ordered In$_{0.875}$Ga$_{0.125}$As [Pm, monoclinic] ((001) in-plane biaxial strain of -2.25%) was studied in MACE-MPA-0 (machine-learned potential), where its mean atomic volume equals 28.1 Å³ per atom.
Within PET-MAD-S 1.6 (machine-learned potential), ordered WGe$_{0.2}$Si$_{1.8}$ [Fmm2, orthorhombic] (-2.4% [010] uniaxial strain) is found to have a mean atomic volume of 13.3 Å³ per atom.
Within PET-MAD-S 1.6 (machine-learned potential), Ag$_{6}$InBi [Pmm2, orthorhombic] is found to have a mean atomic volume of 19.5 Å³ per atom.
CoPd [P$\bar{6}$m2, hexagonal] (+1.2% [11$\bar{2}$0] uniaxial strain) was studied in PET-OMat-S (machine-learned potential), where its mean atomic volume equals 13.4 Å³ per atom.
Within MACE-MPA-0 (machine-learned potential), ordered Zn$_{0.5}$Hg$_{0.5}$Se$_{0.5}$Te$_{0.5}$ [P3m1, trigonal] is found to have a mean atomic volume of 30.2 Å³ per atom.
Within PBE+D3(BJ), LiCH$_{3}$Se$_{3}$ [Pna2$_{1}$, orthorhombic] is found to have a mean atomic volume of 20.1 Å³ per atom.
Within DFT (PBEsol), ordered Ga$_{0.5}$Al$_{0.5}$Sb$_{0.25}$P$_{0.25}$As$_{0.5}$ [C2, monoclinic] is found to have a mean atomic volume of 23.5 Å³ per atom.
Within DFT (PBEsol), PtCoNi$_{6}$ [R$\bar{3}$m, rhombohedral] is found to have a mean atomic volume of 11.2 Å³ per atom.
Within PET-OMAD-S (machine-learned potential), WSiC$_{2}$ [P3m1, trigonal] (8 GPa) is found to have a mean atomic volume of 11.1 Å³ per atom.
Within DFT (PBE), ordered Ba$_{0.5}$Sr$_{0.5}$Hf$_{0.5}$Zr$_{0.5}$O$_{3}$ [P2/m, monoclinic] (6 GPa) is found to have a mean atomic volume of 14.1 Å³ per atom.
Within rev-vdW-DF2, ordered W$_{0.75}$Mo$_{0.25}$Se$_{2}$ [Pmm2, orthorhombic] is found to have a mean atomic volume of 20.6 Å³ per atom.
Within DFT (PBEsol), FeAl$_{2}$O$_{4}$ (iron(II) aluminate) [Fd$\bar{3}$m, cubic] ((001) in-plane biaxial strain of +0.75%) is found to have a mean atomic volume of 9.6 Å³ per atom. Measurements on unstrained FeAl2O4 (Fd-3m) find a volume of 9.69 Å³/atom (diffraction).